Computed values

3C-carborundum
functional: GW (G0W0@PBE)
computed E$_g$: 2.13 eV
observed: band gap 2.4 eV (3C, indirect)

zinc-blende GaP in F-43m
functional: GW (G0W0@PBEsol)
computed E$_g$: 2.00 eV
observed: band gap 2.24 eV (sphalerite, 298 K)

ZrW2TiSi4 in Pmm2, +1% biaxial strain in the (100) plane, other dimensions held
functional: DFT-r2SCAN
computed E$_g$: 0.00 eV

MgSiP$_2$ (magnesium silicon diphosphide) in Pna2$_1$
functional: revTPSS
computed E$_g$: 1.88 eV
observed: MgSiP2 (I-42d): band gap 2.2 eV

InGa$_2$Al$_3$P$_6$ in P31m
functional: DFT-r2SCAN
computed E$_g$: 1.86 eV

ZrTaN$_2$ in P$\bar{6}$m2, -1.5% uniaxial strain parallel to [11$\bar{2}$0]
functional: DFT-PBE
computed E$_g$: 0.00 eV

AgCu$_2$Ga in P4/mmm
functional: r2SCAN+D4
computed E$_g$: 0.00 eV

SnBr$_2$ (tin dibromide) in P$\bar{3}$m1
functional: HSE03
computed E$_g$: 2.43 eV
observed: SnBr2 (Pnma): band gap 3.4 eV (powder, 300 K, diffuse reflectance)

Sn$_2$SiGe$_3$ in Imm2, biaxially strained by -0.5% in the (001) plane
functional: DFT (LDA)
computed E$_g$: 0.00 eV

CdSiO$_3$ (cadmium metasilicate) in C2/m
functional: HSE06@PBE
computed E$_g$: 3.78 eV
observed: CdSiO3 (P21/c): band gap 5.1 eV (powder, 10 K, synchrotron UV-VUV luminescence excitation edge)

CaSe$_2$ in I4/mmm, +2% uniaxial strain parallel to [001]
functional: r2SCAN+rVV10
computed E$_g$: 0.50 eV

Al$_4$HfZrC$_5$ in R3m
functional: revTPSS
computed E$_g$: 0.00 eV

Mg$_3$Zn$_4$S$_3$Se$_4$ in Imm2, biaxially strained by -3% in the (001) plane
functional: DFT-PBEsol
computed E$_g$: 1.79 eV

W$_4$S$_3$Se$_4$Te in Cm, [010] axis strained by +1.6%, remaining dimensions unchanged
functional: PBE0@PBE
computed E$_g$: 1.89 eV

Pb2TeS in P-4m2
functional: DFT-HSE06
remark: doubtful: the step to a band edge, which was taken from another method's bands, may not hold here
computed E$_g$: 0.37 eV

Mg$_2$SnGeO$_6$ in R3
functional: HSE06@PBE
computed E$_g$: 5.15 eV